Simulation summary

Q: What does HSE06 give for MgTi2O2(PO4)2 [P21/c]?
A: The heat of formation is -2.83 eV atom⁻¹.

Task: estimate the the study of adsorption in HSE06 (starting from r2SCAN's structures) result for the (0001) surface of GaHf3N2 [P63/mmc].
Answer: Ead of H using HSE06 -1.44 eV

Q: What does GGA-PBEsol give for the (10-10) surface plane of In3Sr [P63/mmc, hexagonal]?
A: The E_surf is 0.55 J m⁻².

In the lab, Ca2MgSi2O7 (P-421m) shows a bulk modulus of 93.5 GPa (powder, synchrotron X-ray diffraction).
Q: What does r2SCAN+rVV10 give for akermanite dicalcium magnesium disilicate?
A: The compression modulus is 100 GPa.

Task: estimate the r²SCAN result for Ir2MgP2 [P3221, trigonal].
Answer: volume 16.9 A^3/atom

Task: estimate the r2SCAN+rVV10 result for the (110) surface plane of Ge3Se4 [C2/m, monoclinic].
Answer: electron work function 5.16 eV

Task: estimate the r²SCAN result for A-site-ordered perovskite Cu3Fe4O12Sr.
Answer: crystallographic density Dx 5.97 g/cc, E_hull (compound itself excluded from the hull) 11 meV per atom, energy of cohesion 4.76 eV atom⁻¹ and total DOS at the Fermi energy 0.14 per eV per atom

Q: What does r²SCAN give for MgBeSi2P4 [I-4]?
A: The crystallographic density Dx is 2.36 g/cc, the E_hull (compound itself excluded from the hull) is 52 meV per atom and the energy of cohesion is 3.99 eV atom⁻¹.

Task: estimate the r²SCAN result for the (110) surface plane of Fe2Ga3Mn4 [I4/mmm, tetragonal].
Answer: electron work function 4.27 eV

Q: What does r2SCAN+rVV10 give for the (011) surface plane of CGa3N3Si [Pm, monoclinic] (remark: may be polar)?
A: The E_surf is 2.34 J m⁻².

Task: estimate the r2SCAN+rVV10 result for AuAl15Bi8As8 [C2].
Answer: volume 26.9 A^3/atom

Q: What does HSE06+D3 give for As2K4Zn [R-3m, rhombohedral]?
A: The calculated direct band gap is 1.60 eV, the calculated energy gap including spin-orbit interaction is 1.51 eV, the crystallographic density Dx is 2.58 g/cc and the E_hull (compound itself excluded from the hull) is 10 meV per atom.

Task: estimate the r²SCAN result for the (010) surface plane of Cu2SSe3SiZn [Cm, monoclinic] (remark: on (010), next to Cu).
Answer: Ea(H2* dissociation, r2SCAN) 0.79 eV, energy barrier for dissociating gaseous H2 on the surface (r²SCAN) 0.708 eV and transition-state energy ETS for dissociative adsorption of H2 (r²SCAN) 0.71 eV

Task: estimate the r²SCAN result for ScCu5Ga7 [Imm2].
Answer: average formation energy E_f for a vacancy set 0.09 eV

Q: What does r2SCAN+rVV10 give for the (010) surface plane of Er3F5O2 [Pnma, orthorhombic] (remark: 4f levels left out)?
A: The VBM depth below vacuum is 8.11 eV.

Task: estimate the HSE06, as a correction to r2SCAN+rVV10 result for the (110) surface plane of CdMgP4Si2 [I-4, tetragonal] (against: water).
Answer: ionization potential from the HSE06 hybrid functional 5.92 eV and EA (HSE06) 3.84 eV

Task: estimate the r2SCAN+rVV10 result for Ba2InGaO5 [Imma].
Answer: total magnetic moment per atom 0.00 Bohr magnetons per atom

Q: What does r²SCAN give for a single molybdenum impurity atom in ditungsten nitride (W2N) [P63/mmc, hexagonal]?
A: The enthalpy of dissolution per Mo atom is -0.18 eV, the Mo solution enthalpy at saturation is -0.03 eV and the V(cell with one Mo solute) − V(pristine cell) is -0.2 Å3.

Task: estimate the HSE06 result for BiTiNbO6 [P1].
Answer: calculated direct band gap 3.84 eV, crystallographic density Dx 6.14 g/cc and E_hull (compound itself excluded from the hull) 7 meV per atom

In experiments on W2C (phase not stated), the formation enthalpy is -6.3 kcal/mol (298 K, combustion calorimetry).
Q: What does r²SCAN give for orthorhombic ditungsten carbide?
A: The heat of formation is -0.01 eV atom⁻¹.

Q: What does r²SCAN give for the (001) surface of Y3BiS6 [P21/m]?
A: The E_surf is 0.54 J m⁻².

Q: What does r²SCAN give for Ga3ZnZr4 [Pmm2, orthorhombic]?
A: The heat of formation is -0.60 eV atom⁻¹.

Task: estimate the r²SCAN result for Mg16O24Sr7Ti [Fmm2, orthorhombic] (remark: the magnetic order is undecided).
Answer: largest atomic magnetic moment 1.39 μB, volume magnetization μ0M 0.04 T and lowest energy among non-FM spin configurations, referenced to FM 0.0 meV per magnetic atom

Task: estimate the RPBE result for the (010) surface plane of Ga2NiY [Cmcm, orthorhombic] (remark: on (010), next to Ga and Y).
Answer: dissociative adsorption barrier of gas-phase N2 (RPBE) 1.15 eV, RPBE activation energy for N2* dissociation 1.45 eV and RPBE transition-state energy for N2 dissociation 1.15 eV